Simulation summary

orthorhombic yttrium orthoaluminate [Imma], uniaxial strain ε = -2% along [100] by r²SCAN → V/N 10 Å3/atom; vs experiment: unstrained YAlO3 (P63/mmc): volume 12.34 Å³/atom (diffraction)
hexagonal IrNiTa [P63/mmc] by LAK → V/N 14 Å3/atom
monoclinic CuGaHg2S3Te [Cm] by r²SCAN → V/N 24 Å3/atom
rhombohedral titanium monofluoride [R-3m] by rVV10 → V/N 13 Å3/atom
monoclinic CaPb2SnTe4 [P2/m], uniaxial strain ε = -1.2% along [001] by GGA-PBEsol → V/N 32 Å3/atom
trigonal PtS3Se3Sn2 [P3m1] by PET-OMat-S+D3(BJ) (machine-learned potential) → V/N 22 Å3/atom
CuGaSTe [I212121] by r²SCAN → V/N 23 Å3/atom
orthorhombic GaIn5P4Sb2 [C222] by r²SCAN → V/N 28 Å3/atom
tetragonal zirconium germanate [I41/amd], under biaxial strain of +1% in the (001) plane by r²SCAN → V/N 12 Å3/atom; vs experiment: unstrained ZrGeO4 (I41/a): volume 10.41 Å³/atom (diffraction)
tetragonal CaCs2I4 [I4/mmm] by r²SCAN+D3(BJ) → V/N 50 Å3/atom
cubic BaNbO3 by HSE03+SOC → V/N 14 Å3/atom; vs experiment: volume 13.18 Å³/atom (diffraction)
rhombohedral ordered SnSi1.5Ge0.5C2 [R3m], at 6 GPa by HSEsol → V/N 14 Å3/atom
tetragonal AlO2SY [P4mm] by GGA-PBEsol → V/N 14 Å3/atom
orthorhombic AgAuZr2 [Cmmm] by r²SCAN → V/N 19 Å3/atom
PdAu2Sn4 [R-3m], +2% uniaxial strain along [0001] by PET-MAD-S 1.6 (machine-learned potential) → V/N 23 Å3/atom
orthorhombic Cu2Ti [Cmcm] by GGA-PBEsol → V/N 13 Å3/atom
monoclinic MgS2Se4Zn5 [Cm] by MACE-MPA-0+D3(BJ) (machine-learned potential) → V/N 22 Å3/atom
tetragonal Ni3WZn2 [P4/mmm] by r²SCAN-L → V/N 12 Å3/atom
monoclinic ordered InAs0.25P0.25Sb0.5 [Cm] by GGA-PBEsol → V/N 30 Å3/atom
tetragonal AlRhW2 [I4/mmm] by r²SCAN → V/N 15 Å3/atom
rhombohedral ordered ZnSe0.5Te0.5 [R3m], under biaxial strain of +1% in the (0001) plane by GGA-PBEsol → V/N 25 Å3/atom
cubic P3Sc4Se [Pm-3m] by HSE → V/N 19 Å3/atom
trigonal I6IrLiRb2 [P-3m1] by PET-OMAD-S (machine-learned potential) → V/N 38 Å3/atom
tetragonal Rh2SnTi [I4/mmm] by PET-MAD-S 1.6 (machine-learned potential) → V/N 16 Å3/atom
rhombohedral FeLiO6Zr2 [R3] by Hartree-Fock → V/N 12 Å3/atom
Pt2CoAl3 [P4/mmm] by PET-OMat-S (machine-learned potential) → V/N 14 Å3/atom
hexagonal InO2Sc [P63/mmc] by MACE-MPA-0 (machine-learned potential) → V/N 15 Å3/atom
Y2SbTe [C2/m] by HISS → V/N 29 Å3/atom
NiIr3Co4 [C222] by HISS → V/N 13 Å3/atom
CoMo3 [Immm] by HSE → V/N 15 Å3/atom
BaZrO3 [I4/mcm] by rev-vdW-DF2 → V/N 15 Å3/atom; vs experiment: BaZrO3 (Pm-3m): volume 14.73 Å³/atom (diffraction)
beta-PbO2 [P42/mnm] by HISS → V/N 13 Å3/atom; vs experiment: volume 13.87 Å³/atom (diffraction)